Calculated properties

At the PBE level, a free-standing 2D crystal of SnBiInSe4 (tin bismuth indium selenide) shows a calculated minimum direct band gap of 0.989 eV. According to PBE, TiMoC2 (titanium molybdenum carbide) (#123) has a density of electronic states g(E) within roughly 0.2 eV on either side of the Fermi level of 0.401 states/eV per atom and an average v_F of 6.366 10⁵ m/s. According to PBE, CsCl-type LaZn (Pm-3m) (-1% biaxial strain in the (111) plane) has a density of electronic states g(E) within roughly 0.2 eV on either side of the Fermi level of 1.054 states/eV per atom, an average v_F of 4.080 10⁵ m/s, a strain energy of 1.910 meV per atom and a mean in-plane stress σ_∥ (positive = tensile) of -1.092 GPa. According to GW (G₀W₀@PBE), pyrite-type RuS2 (Pa-3) has a calculated minimum direct band gap of 0.738 eV. Measurements on it find a smallest direct gap of 1.85 eV. At the PBE+D3 level, K2NiF4-type distrontium stannate (#139) (+1% biaxial strain in the (100) plane) shows a hole effective mass (harmonic mean over directions) of 1.354 m_0. According to PBEsol, CoPtFe intermetallic (#107) has a density of electronic states g(E) within roughly 0.2 eV on either side of the Fermi level of 0.957 states/eV per atom, an average v_F of 3.162 10⁵ m/s, a degree of spin polarisation around E_F of -63.64 % and a largest on-site spin moment of 2.856 Bohr magnetons. According to PBEsol, YInGaN3 (yttrium indium gallium nitride) (#44) (on the lattice of YInAlN3) has a mean nearest-neighbor separation of 2.187 Å and a mean distance between the gallium site and the 6 closest atoms of 2.209 Å. According to MACE-MPA-0 (machine-learned potential), CGeSiSn (#160) (-1% uniaxial strain along [0001]) has a mean atomic volume of 18.8 Å3/atom. At the PBEsol level, PtNiS2 (platinum nickel sulfide) (#47) (+3% biaxial strain in the (001) plane, other dimensions held) shows a mean nearest-neighbor separation of 2.241 Å, a d_min(Ni–first shell) of 2.204 Å and a largest Ni–ligand distance in the first coordination shell of 2.204 Å. At the HSE06 level, LaLuAl2O6 (lanthanum lutetium aluminum oxide) (#121) shows a calculated energy gap of 5.37 eV. According to PBEsol, ScGaAlN3 (scandium gallium aluminum nitride) (#107) (-2% biaxial strain in the (001) plane) has a mean atomic volume of 9.6 Å3/atom. According to PBE+D3(BJ), zinc silicon nitride (#160) (remark: doubtful: it includes the strain energy of another functional's geometry) has an E_form of -0.56 eV atom⁻¹. According to HSE06@PBE, WMo3S8 (tungsten molybdenum sulfide) (#25) (+1% biaxial strain in the (010) plane) has a calculated energy gap of 1.28 eV. At the PBE+D3(BJ) level, Cl2Sb2ScTa (#10) shows a density of electronic states g(E) within roughly 0.2 eV on either side of the Fermi level of 0.493 states/eV per atom. At the PET-OMat-S (machine-learned potential) level, Al13Os4 intermetallic (#12) (+1.5% uniaxial strain along [100], other dimensions held) shows a strain energy of 2.589 meV per atom and a stress along the uniaxial loading direction (positive for tension) of 3.461 GPa. At the HSE06@PBE level, GaAlN2 (gallium aluminum nitride) (#156) (-3.6% biaxial strain in the (0001) plane) shows a calculated energy gap of 3.94 eV. At the PBEsol level, AlIn2GaO6 (aluminum indium gallium oxide) (#146) shows a hole effective mass (harmonic mean over directions) of 1.694 m_0. According to SevenNet-0 (machine-learned potential), CoGe4Ni7Si4 (#6) (+2% biaxial strain in the (010) plane, other dimensions held) has a strain energy of 9.650 meV per atom and a mean in-plane stress σ_∥ (positive = tensile) of 5.781 GPa. According to SevenNet-l3i5 (machine-learned potential), ZrTi5N6 (zirconium titanium nitride) (#12) (+2% biaxial strain in the (001) plane) has a strain energy of 11.78 meV per atom and a mean in-plane stress σ_∥ (positive = tensile) of 9.230 GPa. According to SevenNet-0+D3(BJ) (machine-learned potential), LiBaGaF6 (P-31c) (+1% uniaxial strain along [0001], other dimensions held) has a strain energy of 0.371 meV per atom and a stress along the uniaxial loading direction (positive for tension) of 0.790 GPa. At the PBEsol level, SbTe3 (R3m) (at 2 GPa) shows a lattice constant a of 4.021 Å, a c-axis lattice parameter of 24.68 Å, a mass density of 7.272 g/cc, a mean nearest-neighbor separation of 3.057 Å, a d_min(Sb–first shell) of 3.006 Å and a largest Sb–ligand distance in the first coordination shell of 3.059 Å. At the r²SCAN+D3(BJ) level, 1T-hafnium(IV) selenide (#164) shows a hole effective mass (harmonic mean over directions) of 0.326 m_0. According to MACE-MPA-0 (machine-learned potential), Al3As4In2Sb (#160) (+1.6% uniaxial strain along [11-20]) has a mean atomic volume of 27.0 Å3/atom. At the PBE+U level, titanium(IV) oxide (#137) shows a mean atomic volume of 10.2 Å3/atom. In the lab, TiO2 (P42/mnm) shows a volume of 10.38 Å³/atom (diffraction).